Pt$_\text{S}^{0}$ (site 5 of 5) in Sn$_{2}$Pt$_{2}$S$_{7}$Te (space group #8) (24-atom cell) was studied in B3LYP, where its calculated width of the largest electronic gap close to E$_{F}$ equals 1.808 eV and its calculated energy separation between the highest filled and lowest empty states equals 1.808 eV.

Within DFT (r2SCAN), Sb substituting for Y in 2H-YCuO2 (space group P63/mmc) (1 in 8) is found to have a calculated width of the largest electronic gap close to E$_{F}$ of 2.530 eV and a calculated energy separation between the highest filled and lowest empty states of 2.530 eV. As measured, undoped YCuO2 (phase not stated) has an optical gap of 3.5 eV.

V$_\text{Pb}^{0}$ in MgPb$_{2}$S$_{3}$ (space group #71) (30-atom cell) was studied in r2SCAN-L, where its calculated width of the largest electronic gap close to E$_{F}$ equals 1.208 eV and its calculated energy separation between the highest filled and lowest empty states equals 0.000 eV.

Within r2SCANh, v$_\text{Sn}^{0}$ (6-fold site) in Sn$_{2}$Ge$_{3}$SiN$_{8}$ (space group #160) (28-atom cell) is found to have a calculated width of the largest electronic gap close to E$_{F}$ of 0.337 eV, a net spin magnetisation per cell of 4 μB and a max. atomic spin moment m$_{s}$ of 0.506 μB.

Within hybrid DFT (HSE06), Se$_\text{Te}^{0}$ (next to 3 Cd and 1 Zn) in Cd$_{3}$ZnSeTe$_{3}$ (space group #6) (32-atom cell) is found to have a calculated width of the largest electronic gap close to E$_{F}$ of 1.502 eV and a calculated energy separation between the highest filled and lowest empty states of 1.502 eV.

Re substituting for Ta (site 2 of 2) in SrTa2V2O11 (space group Cm) (1 in 4) was studied in HISS (remark: doubtful), where its calculated width of the largest electronic gap close to E$_{F}$ equals 1.789 eV.

Within hybrid DFT (HSE06), Cl$_\text{Te}$ (4-fold site) in Sc$_{4}$N$_{2}$Te$_{3}$ (space group #62) (1 in 12) is found to have a calculated width of the largest electronic gap close to E$_{F}$ of 1.526 eV, a calculated energy separation between the highest filled and lowest empty states of 0.000 eV, a net spin magnetisation per cell of 1 μB and a max. atomic spin moment m$_{s}$ of 0.169 μB.

La$_\text{Ba}$ in BaCoSO (space group #11) (1 in 8) was studied in hybrid DFT (HSE06), where its calculated width of the largest electronic gap close to E$_{F}$ equals 1.919 eV, its calculated energy separation between the highest filled and lowest empty states equals 1.919 eV, its net spin magnetisation per cell equals 1 μB and its max. atomic spin moment m$_{s}$ equals 2.475 μB. In the lab, undoped BaCoSO (Cmcm) shows a band gap of 1.3 eV (single crystal, 295 K, optical conductivity from reflectance).

Within DFT (LDA), Ge$_{8}$SSe$_{7}$ (space group #8) is found to have a calculated width of the largest electronic gap close to E$_{F}$ of 0.813 eV and a calculated energy separation between the highest filled and lowest empty states of 0.813 eV.

Within TASK, Cr$_\text{Cu}$ in cuprite dicopper oxide (1 in 16) is found to have a calculated width of the largest electronic gap close to E$_{F}$ of 0.494 eV and a calculated energy separation between the highest filled and lowest empty states of 0.494 eV. As measured, undoped Cu2O (cuprite, Pn-3m) has a band gap of 2.17 eV.

V$_\text{O}^{0}$ (next to 2 Ge and 1 Ti) in TiGeO$_{4}$ (space group #26) (24-atom cell) was studied in DFT-PBEsol, where its calculated width of the largest electronic gap close to E$_{F}$ equals 1.922 eV and its calculated energy separation between the highest filled and lowest empty states equals 1.922 eV.

Al$_\text{Ga}$ in tetragonal AGS (1 in 16) was studied in hybrid DFT (HSE06), where its calculated width of the largest electronic gap close to E$_{F}$ equals 2.283 eV and its calculated energy separation between the highest filled and lowest empty states equals 2.283 eV. Measurements on undoped AgGaS2 (chalcopyrite, I-42d) find a band gap of 2.73 eV (300 K).

Within hybrid DFT (HSE06), P$_\text{O}$ (next to 1 Te) in Bi$_{6}$TeO$_{12}$ (space group #148) (1 in 24) is found to have a calculated width of the largest electronic gap close to E$_{F}$ of 1.490 eV, a calculated energy separation between the highest filled and lowest empty states of 1.490 eV, a net spin magnetisation per cell of 1 μB and a max. atomic spin moment m$_{s}$ of 0.493 μB.

Li$_\text{Cd}$ in orthorhombic cadmium orthostannate (1 in 8) was studied in hybrid DFT (HSE06), where its calculated width of the largest electronic gap close to E$_{F}$ equals 1.563 eV, its calculated energy separation between the highest filled and lowest empty states equals 0.201 eV, its net spin magnetisation per cell equals 1 μB and its max. atomic spin moment m$_{s}$ equals 0.240 μB.

Within DFT-PBEsol, S$_\text{Se}^{0}$ in CdZn$_{5}$S$_{5}$Se (space group #146) (48-atom cell) is found to have a calculated width of the largest electronic gap close to E$_{F}$ of 1.768 eV and a calculated energy separation between the highest filled and lowest empty states of 1.768 eV.

Within DD-r2SCANH, zinc-blende AlP (space group F-43m) is found to have a calculated width of the largest electronic gap close to E$_{F}$ of 2.639 eV and a calculated energy separation between the highest filled and lowest empty states of 2.639 eV. In experiments on it, the band gap is 2.45 eV (zincblende, 298 K, indirect).

Ba$_{5}$Ta$_{4}$O$_{15}$ (space group #164) was studied in HISS, where its calculated width of the largest electronic gap close to E$_{F}$ equals 5.392 eV and its calculated energy separation between the highest filled and lowest empty states equals 5.392 eV. When Ba5Ta4O15 (P-3m1) is measured, the band gap is 4.06 eV (undoped).

Within hybrid DFT (HSE06), Be$_\text{Zn}$ in hexagonal zinc(II) selenide (1 in 24) is found to have a calculated width of the largest electronic gap close to E$_{F}$ of 2.543 eV and a calculated energy separation between the highest filled and lowest empty states of 2.543 eV. Experimentally, undoped ZnSe (wurtzite, P63mc) has a band gap of 2.8 eV (300 K, direct).

N$_\text{O}$ in Pd$_{2}$OCl$_{2}$ (palladium(II) oxide chloride) (space group #141) (12.5% N) was studied in hybrid DFT (HSE06), where its calculated width of the largest electronic gap close to E$_{F}$ equals 1.638 eV, its calculated energy separation between the highest filled and lowest empty states equals 0.828 eV, its net spin magnetisation per cell equals 1 μB and its max. atomic spin moment m$_{s}$ equals 0.189 μB.

Within hybrid DFT (HSE06), Ru substituting for Sn in rutile SnO2 (space group P42/mnm) (1 in 8) is found to have a calculated width of the largest electronic gap close to E$_{F}$ of 2.438 eV, a calculated energy separation between the highest filled and lowest empty states of 2.438 eV, a net spin magnetisation per cell of 2 μB and a max. atomic spin moment m$_{s}$ of 1.596 μB. Experiment gives SnO2 (P42/mnm) a band gap of 3.6 eV (n-type).

Within r2SCAN+D3(BJ), v$_\text{Se}^{0}$ (site 6 of 7) in In$_{2}$Ga$_{6}$Se$_{7}$S (space group #156) (48-atom cell) is found to have a calculated width of the largest electronic gap close to E$_{F}$ of 0.562 eV and a calculated energy separation between the highest filled and lowest empty states of 0.562 eV.

Within DD-RSH-CAM, Mn$_\text{Sc}$ (site 1 of 2) in Sc$_{2}$TiO$_{5}$ (space group #36) (1 in 12) is found to have a calculated width of the largest electronic gap close to E$_{F}$ of 5.658 eV, a calculated energy separation between the highest filled and lowest empty states of 5.658 eV, a net spin magnetisation per cell of 4 μB and a max. atomic spin moment m$_{s}$ of 3.606 μB.

La$_{3}$NOS$_{2}$ (space group #12) was studied in DD-RSH-CAM, where its calculated width of the largest electronic gap close to E$_{F}$ equals 3.369 eV and its calculated energy separation between the highest filled and lowest empty states equals 3.369 eV.

Within DFT (r2SCAN), Al substituting for Hg (site 1 of 3) in CrHg5O6 (space group C2/c) (1 in 10) is found to have a calculated width of the largest electronic gap close to E$_{F}$ of 1.412 eV and a calculated energy separation between the highest filled and lowest empty states of 0.000 eV.

Cd$_{5}$Zn$_{3}$Se$_{6}$Te$_{2}$ (space group #160) was studied in hybrid DFT (HSE06), where its calculated width of the largest electronic gap close to E$_{F}$ equals 0.638 eV and its calculated energy separation between the highest filled and lowest empty states equals 0.638 eV.

Sc2InAl2N5 (space group Imm2) was studied in DFT (r2SCAN), where its calculated width of the largest electronic gap close to E$_{F}$ equals 1.793 eV and its calculated energy separation between the highest filled and lowest empty states equals 1.793 eV.

Within hybrid DFT (HSE06), S substituting for O (4-fold site) in LuBi3O6 (space group R-3) (1 in 24) is found to have a calculated width of the largest electronic gap close to E$_{F}$ of 3.097 eV and a calculated energy separation between the highest filled and lowest empty states of 3.097 eV.

BaCO$_{3}$ (barium carbonate) (space group #40) was studied in M06-SX, where its calculated width of the largest electronic gap close to E$_{F}$ equals 6.453 eV and its calculated energy separation between the highest filled and lowest empty states equals 6.453 eV.

Br$_\text{Cl}^{0}$ in BrCl (bromine chloride) (space group #63) (32-atom cell) was studied in r2SCANh, where its calculated width of the largest electronic gap close to E$_{F}$ equals 2.674 eV and its calculated energy separation between the highest filled and lowest empty states equals 2.674 eV.

Within mBEEF, Al$_\text{Ga}^{0}$ (site 2 of 3) in YGa$_{6}$AlN$_{8}$ (space group #111) (32-atom cell) is found to have a calculated width of the largest electronic gap close to E$_{F}$ of 2.255 eV and a calculated energy separation between the highest filled and lowest empty states of 2.255 eV.

Within WC, galena (lead sulphide) (space group #225) is found to have a calculated width of the largest electronic gap close to E$_{F}$ of 0.273 eV and a calculated energy separation between the highest filled and lowest empty states of 0.273 eV. Measurements on it find a band gap of 0.41 eV (bulk).

A neutral Zn vacancy (site 3 of 3) in Mg3Cd2Zn3O8 (space group Cm) (32-atom cell) was studied in DFT (LDA), where its calculated width of the largest electronic gap close to E$_{F}$ equals 0.815 eV and its calculated energy separation between the highest filled and lowest empty states equals 0.000 eV.